DFT results

1. Zn2SeS (space group P63mc): GGA-PBEsol volume 20.8 Å³ per atom
2. Heusler AuCuZn2 (space group Fm-3m), -2% uniaxial strain along [111]: GGA-PBE lattice constant a 6.149 Å, density 11.18 g/cm³, mean distance to the nearest neighbour 2.606 Å, shortest distance from Au to its first shell of neighbours 2.634 Å, longest distance from Au to its first shell of neighbours 2.672 Å [measured: unstrained AuCuZn2 (Fm-3m): a = 6.127 Å (diffraction)]
3. B20 cobalt monogermanide, at a pressure of 5 GPa: GGA-PBE calculated band gap 0.00 eV [measured: CoGe (P213) at ambient pressure: band gap 0 eV (metallic, no gap)]
4. Ni3LiNa2O6 (space group P-1): GGA-PBE density of states within about 0.4 eV of the Fermi level 0.279 states/eV per atom, spin polarisation near the Fermi level 89.46 %, largest spin moment on one atom 0.814 μB
5. ScInN2 (space group Cmmm): GGA-PBEsol mean electron mass 0.17 electron masses
6. BaMnGe2O7 (space group Cmcm): PBE+U largest spin moment on one atom 2.750 μB
7. Zn2AuRe (space group P4/mmm): PET-OMat-S (machine-learned potential) elastic constant C44 38.11 GPa, Poisson's ratio (Hill average) 0.406, longitudinal speed of sound in a polycrystal 3.717 km/s, transverse speed of sound in a polycrystal 1.480 km/s, elastic Debye temperature 201.1 K
8. In7AlP8 (space group P-42m): HSE calculated band gap 1.69 eV
9. GaInPAs (space group Pmm2): AM05 volume 24.4 Å³ per atom
10. CoPt3Ge2Si2 (space group P4mm): GGA-PBE density of states within about 0.2 eV of the Fermi level 0.219 states/eV per atom
11. 9R-barium metagermanate: GGA-PBEsol density 6.611 g/cm³, mean distance to the nearest neighbour 2.094 Å, lattice constant a 5.657 Å, lattice constant c 21.04 Å, shortest distance from Ba to another atom 2.828 Å [measured: BaGeO3 (hexagonal): density 4.73 g/cm³]
12. Sn3Ge3Si4 (space group Imm2), biaxial ε_∥ = +3.6%, (100) plane: PET-OMAD-S (machine-learned potential) energy relative to the unstrained cell 23.56 meV/atom, mean in-plane stress, positive in tension 4.097 GPa
13. SnGeSi2O8 (space group Cmmm), biaxial ε_∥ = +0.8%, (001) plane: GGA-PBE lattice constant a 6.268 Å, lattice constant b 6.421 Å, lattice constant c 5.769 Å, density 5.372 g/cm³, mean distance to the nearest neighbour 1.853 Å, shortest distance from Sn to its first shell of neighbours 2.012 Å
14. CoMgO2 (space group P4/mmm): AM05 density of states within about 0.2 eV of the Fermi level 0.714 states/eV per atom, mean Fermi velocity 2.684 10⁵ m/s, spin polarisation near the Fermi level -73.64 %, largest spin moment on one atom 1.324 μB
15. InCu2LaO4 (space group C2/m): GGA-PBE shortest distance from In to its first shell of neighbours 2.196 Å, longest distance from In to its first shell of neighbours 2.289 Å
16. NiIrSi (space group P63/mmc): GGA-PBEsol density 12.88 g/cm³, mean distance to the nearest neighbour 2.391 Å, lattice constant a 3.928 Å, lattice constant c 5.381 Å, mean distance from the Ir site to its 14 nearest neighbours 2.645 Å
17. WSnO5 (space group Pmc21): GGA-PBE lowest optical phonon at the zone centre (negative if imaginary) -26.38 cm⁻¹
18. AlFeBi2O6 (space group R-3), biaxial ε_∥ = -2%, (0001) plane: LDA+U hole mass (harmonic mean over directions) 1.212 m_e, largest spin moment on one atom 4.183 μB, energy relative to the unstrained cell 10.62 meV/atom, mean in-plane stress, positive in tension -7.812 GPa
19. Ga4AsN3 (space group P-43m): CHGNet 0.3.0 (machine-learned potential) volume 14.8 Å³ per atom
20. D022 Pd3V (space group I4/mmm), biaxial ε_∥ = +1.2%, (001) plane: revPBE net moment 0.20 μB per atom
21. CoMoSi (space group Amm2): GGA-PBEsol volume 12.0 Å³ per atom
22. NbHfO4 (space group P-4m2), at a pressure of 6 GPa: GGA-PBE lattice constant a 3.552 Å, lattice constant c 5.062 Å, density 8.722 g/cm³, mean distance to the nearest neighbour 2.051 Å, shortest distance from Hf to its first shell of neighbours 2.060 Å, longest distance from Hf to its first shell of neighbours 2.060 Å
23. ZnMgO2 (space group I-42d), biaxial ε_∥ = +0.5%, (100) plane: rigid-ion Morse (force field) energy relative to the unstrained cell 0.123 meV/atom, mean in-plane stress, positive in tension 0.329 GPa
24. TaNbCN (space group Pm): GGA-PBEsol volume 13.3 Å³ per atom